| Formula | Space group | Case | Method | Volume [Å3/atom] | lab value |
|---|---|---|---|---|---|
| TiBi2S6 | Fdd2 | - | PBE | 35.6 | - |
| M'-YTaO4 | P2/c | under biaxial strain of +1% in the (100) plane | AM05 | 12.3 | unstrained YTaO4 (P2/c): volume = 12.22 Å³/atom (diffraction) |
| In4B2As3Sb3 | C2 | - | r2SCAN | 25.3 | - |
| Mg6Cd2CN | P4/mmm | - | SevenNet-0 (machine-learned potential) | 17.5 | - |
| AuAgGa2 | Fm-3m | - | PBE | 18.1 | - |
| ordered Sn0.25Ge0.75 | P-4m2 | - | LDA | 25.0 | - |
| γ-WO3 | - | under biaxial strain of -2% in the (001) plane | PBEsol | 13.3 | unstrained WO3 (P21/c): volume = 13.22 Å³/atom (diffraction) |
| LaYAl2O6 | R32 | under biaxial strain of -1.2% in the (0001) plane | PBEsol | 10.3 | - |